Computed values

formula  space group  functional  remark  result  experiment
RbSe3Cl  R3m  SevenNet-l3i5 (machine-learned potential)  doubtful: it relaxed to a cell whose proportions differ from the given one's by over 8%  lowest optical phonon frequency at Γ (imaginary shown as negative) 23.16 cm-1  -
ZB indium monophosphide  -  GFN1-xTB (tight binding)  -  V/N 26.7 Å³/atom  volume 25.03 Å³/atom (diffraction)